Calculated properties

Rb2Cl (space group P-3m1) was studied in r²SCAN+rVV10, where its atomic volume equals 51.8 Å³ per atom.

ReRbO3S (space group P21/c) was studied in r2SCAN, where its atomic volume equals 21.9 Å³ per atom. When it is measured, the volume is 21.66 Å³/atom (diffraction).